DFT results

With r²SCAN+rVV10, we obtain for Zn3AlSb3 (space group C2/c) a ρ of 5.49 g/cm³, an energy relative to the most stable decomposition products of 37 meV atom⁻¹, a cohesive energy of the solid of 2.52 eV/atom and a density of states at the Fermi level of 0.00 per eV per atom.
With HSE06, we obtain for Dy2MgS4 (space group C2/m) (remark: 4f levels left out) a theoretical VBM–CBM gap of 1.57 eV. In experiments on Dy2MgS4 (monoclinic), the band gap is 2.38 eV (single crystal).
Calculations on PtSb2S4 (space group C2/m) with r²SCAN+rVV10 yield a ρ of 5.35 g/cm³, an energy relative to the most stable decomposition products of 77 meV atom⁻¹ and a cohesive energy of the solid of 3.73 eV/atom.
With r²SCAN+rVV10, we obtain for the (100) surface of VBi3 (space group Pnma) a surface energy of 0.42 J m-2.
Calculations on CaY2O4 (space group I-42d) with HSE06 yield a theoretical minimum vertical gap between the valence and conduction bands of 6.06 eV.
Calculations on Nb4Fe4Ge3Si4 (space group I4/mmm) with r2SCAN yield a theoretical VBM–CBM gap of 0.00 eV.
With r2SCAN, we obtain for AuAl (space group P212121) a ρ of 10.78 g/cm³, an energy relative to the most stable decomposition products of 32 meV atom⁻¹, a cohesive energy of the solid of 3.88 eV/atom and a density of states at the Fermi level of 0.22 per eV per atom. When AuAl (distorted MnP (B31) type, P21/m) is measured, the density is 11 g/cm³ (X-ray density, Guinier X-ray diffraction).
With r²SCAN+U, we obtain for Ca3MnAsF5 (space group R-3m) a magnetic moment per atom of 0.00 μ_B/atom.
With r2SCAN, we obtain for Tm4OsTe (space group Pnma) a modulus of elasticity in shear of 32.5 GPa and a Young's modulus of 83 GPa.
Calculations on Mn2FeMoO6 (space group P1) with r²SCAN+U yield a maximum local moment m_max of 4.09 μ_B, a saturation magnetization of 0.42 T and an energy of the lowest non-ferromagnetic order relative to the ferromagnetic state of -80 meV per magnetic atom. As measured, Mn2FeMoO6 (R3) has an ordered moment of 3.8 μB (for Mn, 10 K, powder neutron diffraction).
With r2SCAN, we obtain for NbFeGe (space group P-62m) a ρ of 8.36 g/cm³, an energy relative to the most stable decomposition products of 19 meV atom⁻¹, a cohesive energy of the solid of 5.34 eV/atom and a density of states at the Fermi level of 0.52 per eV per atom.
Calculations on an Ir2WO6(100) slab (space group Pbcn) with r2SCAN (remark: may be polar) yield a surface energy of 1.63 J m-2.
With Boltzmann equation in r²SCAN, we obtain for Nb3Fe3C (space group Fd-3m) (temperature: 300) a r2SCAN Boltzmann-equation mean phonon linewidth relative to frequency at 300 K of 0.20 % and an off-diagonal share of the lattice thermal conductivity at 300 K from r2SCAN Boltzmann transport of 2.00 %.
Calculations on TaFe5C (space group P4/mmm) with r2SCAN yield a mean atomic volume of 12.0 Å³ per atom.
Calculations on Ge2TcO6 (space group Pbcn) with HSE06 yield a magnetic moment per atom of 0.00 μ_B/atom.
With r2SCAN, we obtain for MnIrAl2 (space group P4/mmm) a modulus of elasticity in shear of 102 GPa and a Young's modulus of 247 GPa.
Calculations on the (211) surface of Ir2FeAl (space group Fm-3m) with r2SCAN yield a surface energy of 2.53 J m-2.
Calculations on Fe2CuAuP2 (space group Cm) with r²SCAN+rVV10 yield a magnetic moment per atom of 0.02 μ_B/atom.
With r2SCAN, we obtain for chromium(II) selenide (space group P42/mmc) a heat of formation of -0.58 eV/atom.
Calculations on a Lu2Fe9Ga(11-22) slab (space group P-6m2) with r2SCAN yield a surface energy of 1.91 J m-2.
Calculations on Mn7Rh8S (space group Pm-3m) with r²SCAN+rVV10 yield a mean atomic volume of 13.8 Å³ per atom.
Calculations on In2C (space group P-3) with r2SCAN yield a heat of formation of 0.04 eV/atom.
With r2SCAN, we obtain for PdOs2O6 (space group Immm) a bulk modulus B0 of 234 GPa.
With r²SCAN+rVV10, we obtain for Pd2SnBi2 (space group Pnma) a mean atomic volume of 23.3 Å³ per atom.